Simulation summary

With r²SCAN, we obtain for Mg$_4$TeSe$_2$S in I-42m, no. 121 a mean atomic volume of 27.0 A^3/atom. With r2SCAN+rVV10, we obtain for Li2AgBi in F-43m a mean atomic volume of 19.3 A^3/atom. Experimentally, it has a volume of 19.10 Å³/atom (diffraction). Calculations on Ca$_3$SbN in Pm-3m, no. 221 with r2SCAN+rVV10 yield a mean atomic volume of 22.5 A^3/atom. Experiment gives Ca3SbN (Pm-3m) a volume of 22.87 Å³/atom (diffraction). Calculations on CaLaCoNbO$_6$ in P2$_1$, no. 4 with r²SCAN yield a mean atomic volume of 12.3 A^3/atom. Calculations on Sc$_2$SnSb in R-3m, no. 166 with r²SCAN yield a mean atomic volume of 25.5 A^3/atom. Calculations on Sc4CS3 in I4/mmm with r²SCAN yield a mean atomic volume of 16.6 A^3/atom. Calculations on Cd$_3$Se$_2$S in P3m1, no. 156 with r2SCAN+rVV10 yield a mean atomic volume of 27.2 A^3/atom. Calculations on TiFeSb in F-43m with r²SCAN yield a mean atomic volume of 18.0 A^3/atom. With r2SCAN+U+rVV10, we obtain for Tl$_2$Ni(H$_2$P$_2$O$_7$)$_2$·2H$_2$O in P-1, no. 2 a mean atomic volume of 11.3 A^3/atom. With HSE, we obtain for Cu$_2$Al$_6$O$_5$(BO$_3$)$_4$ in Cm, no. 8 a mean atomic volume of 10.9 A^3/atom. With GGA-PBEsol, we obtain for Sc$_6$FeAs$_2$ in P-62m, no. 189 a mean atomic volume of 19.0 A^3/atom. Calculations on MnFeAl$_2$ in P4/mmm, no. 123 (NM calculation) with r²SCAN yield a mean atomic volume of 11.8 A^3/atom. Calculations on bixbyite-type Tm$_2$S$_3$ with r²SCAN yield a mean atomic volume of 24.3 A^3/atom. Measurements on it find a volume of 24.35 Å³/atom (diffraction). With r²SCAN, we obtain for HoAs in Fm-3m, no. 225 a mean atomic volume of 24.1 A^3/atom. Experimentally, it has a volume of 24.00 Å³/atom (diffraction). With r²SCAN, we obtain for Co$_2$HfGa in Fm-3m, no. 225 a mean atomic volume of 13.6 A^3/atom. With r²SCAN, we obtain for TeSe$_3$O$_9$ in Cc, no. 9 a mean atomic volume of 14.9 A^3/atom.